We ran r2SCAN on YMgFe2 (#129) and found that its volume is 20 Å³/atom.

We ran r2SCAN on Ba3Zn3N4 (C2) and found that its volume is 22 Å³/atom.

We ran r2SCAN on dysprosium vanadate (#125) and found that its volume is 12 Å³/atom. Measurements on DyVO4 (I41/amd) find a volume of 13.34 Å³/atom (diffraction).

We ran r2SCAN on ZnAl2B2ON4 (#4) and found that its volume is 10 Å³/atom.

When Ag2Zn3O4 (#111) is calculated with r2SCAN, the volume is 14 Å³/atom.

When holmium orthovanadate (#88) is calculated with r2SCAN, the volume is 12 Å³/atom. In experiments on HoVO4 (I41/amd), the volume is 13.30 Å³/atom (diffraction).

When Fe2AlSi (P21) is calculated with r2SCAN, the volume is 12 Å³/atom.

We ran r2SCAN on TiMn2 (P63/mmc) and found that its volume is 14 Å³/atom. As measured, it has a volume of 13.27 Å³/atom (diffraction).

When Sr2LaScO5 (#14) is calculated with r2SCAN, the volume is 16 Å³/atom.

We ran r2SCAN on TiCr2Ir3 (#51) and found that its volume is 14 Å³/atom.

We ran r2SCAN on Sr2Lu2O5 (#55) and found that its volume is 15 Å³/atom.

We ran r2SCAN on iron(II) selenide (#136) and found that its volume is 22 Å³/atom. Experiment gives FeSe (P4/nmm) a volume of 19.68 Å³/atom (293 K, diffraction).